Simulation summary

r²SCANh predicts that Ba2YInSe5 (Cmc21) has a calculated electronic band gap of 2.20 eV. Measurements on Ba2YInSe5 (Cmc21) find a band gap of 2.31 eV (powder, diffuse reflectance).
HSE06 hybrid DFT predicts that delafossite AgAlO2 (R-3m) has a calculated electronic band gap of 2.84 eV. Measurements on it find an optical gap of 3.6 eV (powder, diffuse reflectance).
an optimally tuned hybrid with spin-orbit coupling predicts that In2 S5 Te1 (P1, No. 1) has a calculated electronic band gap of 2.88 eV.
r2SCAN meta-GGA predicts that tetragonal molybdenum monoboride has a calculated electronic band gap of 0.00 eV. As measured, it has a band gap of 0 eV (α, metallic, no gap).